DFT-PBEsol predicts that GeSi7 in #215 has a lowest optical phonon at the zone centre (negative if imaginary) of 106.7 cm⁻¹.

SevenNet-0+D3(BJ) (machine-learned potential) predicts that YAlO3 in #167 (+1.5% (0001) biaxial strain) has an energy relative to the unstrained cell of 6.318 meV/atom and a mean in-plane stress, positive in tension of 6.554 GPa.

DFT-PBEsol predicts that Ba2HfZrO6 in Fm-3m has a mean electron effective mass of 0.47 m_e.

TPSS predicts that InGaSb2 in #216 (remark: doubtful: it includes the strain energy of another functional's geometry) has an energy relative to the P-4m2 order of 6.032 meV/atom.

DFT-PBE gives Mg8S7Se in #156 (uniaxial strain ε = +1% along [1-100]) an energy relative to the unstrained cell of 0.397 meV/atom and a uniaxial stress, positive in tension of 0.550 GPa.

DFT-PBEsol gives Nb3WNi4Si4 in #6 a density of states within about 0.4 eV of the Fermi level of 0.566 states/eV per atom.

DFT (LDA) gives NbPtS4 in P2/m a formation energy of -0.9 eV/atom.

PW91 predicts that InGaAlSb3 in #44 (remark: doubtful: it includes the strain energy of another functional's geometry) has a formation energy of -0.2 eV/atom.

DFT-PBEsol gives SnGe in #216 (-1.5% (001) biaxial strain) a density of 5.666 g/cm³, a mean distance to the nearest neighbour of 2.631 Å, a shortest distance from Sn to its first shell of neighbours of 2.631 Å, a longest distance from Sn to its first shell of neighbours of 2.631 Å and a strain normal to the (001) plane of 1.399 %.

PBE+D3(BJ) gives TaWS2Se2 in #156 (uniaxial strain ε = +1.5% along [11-20]) a volume of 19 Å³/atom.

rigid-ion Morse (force field) gives ZnNiTi2O6 in R3 a volume of 10 Å³/atom.

DFT-PBE predicts that NbRu in #123 (uniaxial strain ε = -0.5% along [110]) has a volume of 16 Å³/atom. In experiments on unstrained NbRu (P4/mmm), the volume is 15.88 Å³/atom (diffraction).

DFT-PBE gives La3Re2O10 in #12 (-0.75% (001) biaxial strain) a volume of 14 Å³/atom. In the lab, unstrained La3Re2O10 (C2/m) shows a volume of 13.31 Å³/atom (diffraction).

PBE0@PBE predicts that Sn2GeSi3N8 in Pm (-1% biaxial strain in the (001) plane) has a calculated smallest direct gap of 4.004 eV.

DFT-PBEsol predicts that WMo in Cmmm has a density of states within about 0.2 eV of the Fermi level of 0.541 states/eV per atom and an energy relative to the Imma structure of 5.38 meV/atom.

DFT (LDA) gives Mn3Pt in #115 (-2.25% (001) biaxial strain) a density of states within about 0.4 eV of the Fermi level of 1.183 states/eV per atom and a largest spin moment on one atom of 1.996 μB. Experiment gives unstrained Mn3Pt (cubic, Pm-3m) an ordered moment of 3 μB (for Mn, 77 K).